Calculated properties

rhombohedral Cr$_{2}$Te$_{3}$ (R$\bar{3}$) by HSE06 hybrid DFT => largest on-site spin moment 3.133 μB; vs expt.: Cr2Te3 (P-31c): ordered moment 2.78 μB (for Cr, the largest of three Cr sites, by neutron scattering, on a single crystal)
YSc2InN4 (P1) by GGA-PBEsol => ρ$_{calc}$ 5.877 g cm⁻³, average nearest-neighbour interatomic distance 2.251 Å, length of lattice vector a 5.670 Å, b 6.519 Å, c 6.542 Å, average first-shell bond length around the In site 2.316 Å
rhombohedral O$_{3}$SrTi (R3m) by LAK (remark: doubtful) => m$_{h}$* (harmonic average over directions) 1.187 m0
rhombohedral ReTe$_{2}$ (R3m) by PET-OMat-S (machine-learned potential) (remark: doubtful: it includes the strain energy of another functional's geometry) => E$_{f}$ 0.17 eV atom⁻¹
monoclinic BiSe$_{4}$V (Cm), at 1 GPa by PBE+D3(BJ) => calculated bandgap energy 0.00 eV
orthorhombic OPb (Pmn2$_{1}$), +1.5% equibiaxial strain in (010) by DFT-LDA => calculated minimum direct energy gap 1.778 eV; vs expt.: unstrained OPb (P4/nmm): smallest direct gap 2.84 eV (300 K, optical absorption)
tetragonal ordered Ba$_{0.5}$Sr$_{0.5}$HfO$_{3}$ (P4/mmm), sheared by +1.5% between the [110] and [001] axes by GLLB-SC => calculated bandgap energy 6.64 eV
In2AsSb (P-4m2) by GGA-PBEsol (remark: doubtful) => ρ$_{calc}$ 5.639 g cm⁻³
monoclinic F$_{5}$Na$_{2}$Ni (C2/m) by PBE+U => V/N 12.8 Å3/atom
monoclinic CdGe$_{2}$O$_{4}$Sn (Cm) by rev-vdW-DF2 (remark: doubtful) => m$_{h}$* (harmonic average over directions) 1.327 m0
orthorhombic Fe$_{6}$Si$_{6}$Zr (Cmmm), uniaxially strained by +2.25% along [1$\bar{1}$00], zero transverse strain by GGA-PBEsol (remark: doubtful) => DOS near E$_{F}$ (about ±0.4 eV) 0.860 states/eV per atom, largest on-site spin moment 1.405 μB
ferroelectric LiO$_{3}$Ta (R3c) by HSE06@PBE => calculated minimum direct energy gap 5.678 eV; vs expt.: smallest direct gap 4.9 eV (298 K)
cubic AlLaO$_{3}$ (Pm$\bar{3}$m), under uniaxial strain of -1.5% in the [110] direction by HSE06 hybrid DFT => calculated minimum direct energy gap 4.844 eV; vs expt.: unstrained AlLaO3 (perovskite, R-3c): band gap 5.6 eV
wurtzite BP, at 7.5 GPa by WC => lowest Γ-point phonon frequency excluding acoustic modes (imaginary reported as negative) 203.3 1/cm
trigonal S$_{2}$Ti (P$\bar{3}$m1) by PBE+D2 (remark: without LO-TO splitting) => ω$_{max}$(Γ) 364 1/cm
cubic ordered Sn$_{0.125}$Si$_{0.875}$ (P$\bar{4}$3m) by TPSS => V/N 21.9 Å3/atom
orthorhombic Hf$_{2}$Ti$_{7}$ (Amm2), uniaxially strained by +3% along [100], zero transverse strain by AM05 => DOS near E$_{F}$ (about ±0.2 eV) 0.984 states/eV per atom, strain energy 11.31 meV per atom, tension-positive uniaxial stress 6.851 GPa
CdZnS2 (Cm), +1% uniaxial strain along [001], other dimensions held by DFT-LDA => effective mass of electrons 0.14 m0
tetragonal AgCuIn$_{2}$Pt$_{4}$ (P4/mmm), under uniaxial strain of -1.5% in the [110] direction by MACE-MPA-0 (machine-learned potential) => strain energy 1.966 meV per atom, tension-positive uniaxial stress -2.636 GPa
rhombohedral ordered AlP$_{0.4}$As$_{0.6}$ (R3m) by GGA-PBE => m$_{h}$* (harmonic average over directions) 0.282 m0, Voigt–Reuss–Hill shear modulus 42.60 GPa, isotropic Young's modulus in the Voigt–Reuss–Hill (VRH) scheme 107.0 GPa, elastic stiffness constant C$_{11}$ 137.8 GPa, elastic stiffness constant C$_{12}$ 45.01 GPa
rhombohedral ordered KCl$_{0.5}$Br$_{0.5}$ (R$\bar{3}$m) by HSE06@PBE => calculated bandgap energy 5.71 eV
rhombohedral ordered CdSe$_{0.5}$Te$_{0.5}$ (R3m), +1% equibiaxial strain in (0001) by GGA-PBE => strain energy 1.411 meV per atom, average in-plane stress (σ$_{xx}$ + σ$_{yy}$)/2 (tensile > 0) 0.682 GPa
orthorhombic Ba$_{2}$Cu$_{3}$LaO$_{7}$ (Pmmm), +1.5% equibiaxial strain in (001) by GGA-PBEsol (remark: doubtful) => DOS near E$_{F}$ (about ±0.4 eV) 0.383 states/eV per atom, strain energy 4.654 meV per atom
rhombohedral Cr$_{2}$FN (R$\bar{3}$m) by GGA-PBEsol (remark: doubtful) => V/N 10.2 Å3/atom
ordered SbOCl$_{0.5}$Br$_{0.5}$, sheet, +1.2% in-plane uniaxial strain perpendicular to the shortest lattice vector by GGA-PBEsol => in-plane transverse strain -0.562 %
trigonal SnTe$_{4}$Zr (P3m1), +0.8% equibiaxial strain in (0001) by PBE+D3(BJ) => V/N 30.6 Å3/atom
hexagonal NZr (P6$_{3}$/mmc), under uniaxial strain of -1% in the [0001] direction by r2SCAN meta-GGA (remark: without LO-TO splitting) => ω$_{max}$(Γ) 477 1/cm
monoclinic PPdTe (Cm), under uniaxial strain of +2% in the [100] direction by MACE-MPA-0 (machine-learned potential) (remark: doubtful: it relaxed to a cell whose proportions differ from the given one's by over 8%) => V/N 20.1 Å3/atom
orthorhombic Al$_{7}$CoCu$_{4}$Ir$_{4}$ (Cmm2), -2.25% equibiaxial strain in (100) by DFT-LDA => length of lattice vector a 5.133 Å, b 7.745 Å, c 10.07 Å, ρ$_{calc}$ 10.54 g cm⁻³, average nearest-neighbour interatomic distance 2.477 Å, minimum first-shell coordination distance d$_{min}$ of Al 2.456 Å
cubic Cu$_{3}$F$_{3}$N (Pm$\bar{3}$m) by GGA-PBEsol => E$_{f}$ -0.67 eV atom⁻¹
PbSnNF, sheet, -2.4% biaxial strain in its plane by WC (remark: doubtful: it relaxed to a cell whose proportions differ from the given one's by over 8%) => DOS near E$_{F}$ (about ±0.2 eV) 0.479 states/eV per atom, strain energy 6.970 meV per atom, mean normal membrane stress (tension positive) -1.329 N/m
Sn2Ge2SeTe3, sheet by rev-vdW-DF2 (remark: doubtful) => electron affinity χ 3.78 eV